Calculated properties

Compound  Symmetry  measured  Functional  Remark  Formation energy [eV/atom]
A15 Nb3Al  Pm-3n  formation enthalpy = -77 kJ/mol (powder, 298 K, Knudsen effusion vapour pressure)  DFT-PBE  doubtful: it includes the strain energy of another functional's geometry  -0.17